DFT results

KAuBr$_{6}$ [P-1], Ba$_{K}$ defect, substitution level 1/4
functional: r²SCAN
cell parameter a: 5.209 Å
lattice parameter b: 7.251 Å
c: 7.781 Å
avg. dopant–NN distance (10 neighbors): 3.497 Å
ΔV$_{atom}$/V$_{atom}$: -0.740 %

CaGa$_{2}$As$_{2}$ [P6$_{3}$/mmc], In$_{Ga}$ defect, substitution level 1/28
functional: r²SCAN
cell parameter a: 3.982 Å
c: 16.76 Å
avg. dopant–NN distance (4 neighbors): 2.640 Å
ΔV$_{atom}$/V$_{atom}$: 0.582 %

NbW$_{4}$CrN$_{6}$ [P-6m2]
functional: r²SCAN
remark: not the ground state
cell parameter a: 2.883 Å
c: 17.05 Å

DyAgCu$_{4}$ [F-43m], In$_{Ag}$ defect, substitution level 1/4
functional: GGA-PBEsol
cell parameter a: 7.057 Å
avg. dopant–NN distance (16 neighbors): 2.972 Å
ΔV$_{atom}$/V$_{atom}$: 1.171 %

AlB6P5As2 [Cm]
functional: r²SCAN
cell parameter a: 5.693 Å
lattice parameter b: 3.287 Å
c: 19.77 Å

MgCN2 [R-3m], Pb substituting for Mg, 12.5% Pb
functional: HSE06
cell parameter a: 3.375 Å
c: 14.22 Å
avg. dopant–NN distance (6 neighbors): 2.491 Å
ΔV$_{atom}$/V$_{atom}$: 7.125 %

Y$_{4}$P$_{3}$Se [I4/mmm]
functional: r²SCAN
cell parameter a: 5.695 Å
c: 11.40 Å

Hf$_{3}$WC$_{4}$ [C2/m]
functional: r²SCAN
cell parameter a: 5.587 Å
lattice parameter b: 3.226 Å
c: 10.69 Å
volumetric mass density: 13.43 g/cc
⟨d$_{NN}$⟩: 2.267 Å
average distance d$_{avg}$ from Hf to the 6 nearest atoms: 2.302 Å

chalcopyrite CdGeP2 [I-42d], Se substituting for Cd, 1 in 10
functional: HSE06
cell parameter a: 5.819 Å
c: 10.66 Å
avg. dopant–NN distance (4 neighbors): 2.657 Å
ΔV$_{atom}$/V$_{atom}$: 0.295 %

Zr2Pt3S5Se5 [P3m1], As substituting for Se (site 5 of 5), 1 in 15
functional: r2SCAN+D3(BJ)
cell parameter a: 3.671 Å
c: 27.36 Å
avg. dopant–NN distance (3 neighbors): 2.674 Å
ΔV$_{atom}$/V$_{atom}$: -1.850 %

AuGa$_{2}$Se$_{4}$ [P-42m], Ge$_{Ga}$ defect, substitution level 1/8
functional: r²SCAN
cell parameter a: 5.353 Å
c: 6.142 Å
avg. dopant–NN distance (4 neighbors): 2.392 Å
ΔV$_{atom}$/V$_{atom}$: 0.378 %

AgSe$_{2}$NbO$_{7}$ [Cmcm], Al$_{Se}$ defect, substitution level 1/8
functional: r2SCAN+D3(BJ)
cell parameter a: 10.89 Å
lattice parameter b: 7.435 Å
c: 7.297 Å
avg. dopant–NN distance (3 neighbors): 1.776 Å
ΔV$_{atom}$/V$_{atom}$: -3.030 %

Pd$_{3}$Ni$_{7}$ [P-6m2], Fe$_{Ni}$ defect (site 2 of 4), dopant: Fe, 4.76%
functional: r²SCAN
cell parameter a: 2.597 Å
c: 20.79 Å
avg. dopant–NN distance (12 neighbors): 2.535 Å
ΔV$_{atom}$/V$_{atom}$: 0.021 %

mercurous sulfate [P2/c]
functional: r2SCAN+D3(BJ)
cell parameter a: 6.336 Å
lattice parameter b: 4.389 Å
c: 8.367 Å
volumetric mass density: 7.102 g/cc
⟨d$_{NN}$⟩: 1.688 Å
lattice angle β of the conventional cell: 92.41 deg
experimental value: a = 6.277, b = 4.429, c = 8.36 Å (single crystal, 295 K, single-crystal X-ray diffraction, on the paper's own axes)

TiV2 [Fd-3m]
functional: r²SCAN
cell parameter a: 7.092 Å

Sn$_{2}$OFBr [P1]
functional: GGA-PBEsol
cell parameter a: 8.005 Å
lattice parameter b: 8.841 Å
c: 8.844 Å

TiPt$_{4}$Se$_{5}$Te$_{5}$ [P3m1], Br$_{Te}$ defect (site 2 of 5), substitution level 1/15
functional: r2SCAN+D3(BJ)
cell parameter a: 3.843 Å
c: 27.75 Å
avg. dopant–NN distance (3 neighbors): 2.755 Å
ΔV$_{atom}$/V$_{atom}$: -0.225 %

HfRh$_{6}$Si$_{4}$ [P-6m2], Ru$_{Rh}$ defect (5-fold site), substitution level 1/18
functional: r²SCAN
cell parameter a: 6.941 Å
c: 3.703 Å
avg. dopant–NN distance (5 neighbors): 2.436 Å
ΔV$_{atom}$/V$_{atom}$: -0.009 %

Ga$_{3}$Al$_{5}$N$_{4}$P$_{4}$ [Pm]
functional: r²SCAN
cell parameter a: 6.151 Å
lattice parameter b: 3.483 Å
c: 11.36 Å

YAlO3 [R-3c]
functional: r²SCAN
cell parameter a: 5.259 Å
c: 12.63 Å

MnFe$_{5}$Ge$_{3}$ [P-31m], Mo$_{Mn}$ defect (8-fold site), substitution level 1/4
functional: GGA-PBEsol
cell parameter a: 6.947 Å
c: 4.944 Å
avg. dopant–NN distance (8 neighbors): 2.556 Å
ΔV$_{atom}$/V$_{atom}$: 1.922 %

monoclinic indium tantalate, Zn$_{In}$ defect, dopant: Zn, 25%
functional: r²SCAN
cell parameter a: 4.801 Å
lattice parameter b: 5.796 Å
c: 5.138 Å
avg. dopant–NN distance (6 neighbors): 2.118 Å
ΔV$_{atom}$/V$_{atom}$: -1.483 %

BaSr$_{2}$AlO$_{4}$F [I4/mcm]
functional: r²SCAN
cell parameter a: 6.901 Å
c: 11.21 Å

Ni$_{3}$GeS$_{4}$ [I-42m]
functional: GGA-PBEsol
cell parameter a: 5.063 Å
c: 10.19 Å